Simulation summary

Crystal & Space group & Case & Method & Calculated E_g (direct) [eV] & measured \\
\hline
SbSiTe3 & R-3, #148 & free-standing 2D crystal, 1-layer slab & optPBE-vdW & 1.434 & bulk SbSiTe3 (R-3): band gap 0.6 eV (powder, optical absorption edge) \\
AlIn3O6(11-20) surface & P-6m2, #187 & 3.4 Å thick film & HSE06 & 3.216 & - \\
C3CoN3Sr3(0001) surface & P63/m, #176 & 10.7 Å thick film & N12-SX & 1.020 & - \\
In2MoO8Sn & Cmmm, #65 & - & HSE06 & 2.622 & - \\
Ba2SrSb2 & P-3m1 & - & TASK & 1.780 & - \\
IrMgTaZn & F-43m, #216 & - & HSE06 & 1.275 & - \\
At2FLa & R3m, #160 & free-standing 2D crystal, 1-layer slab & HSE06+D3 & 3.162 & - \\
CaO8V2Zr(100) surface & I-4m2, #119 & 7.0 Å thick film & HSE06 & 4.478 & - \\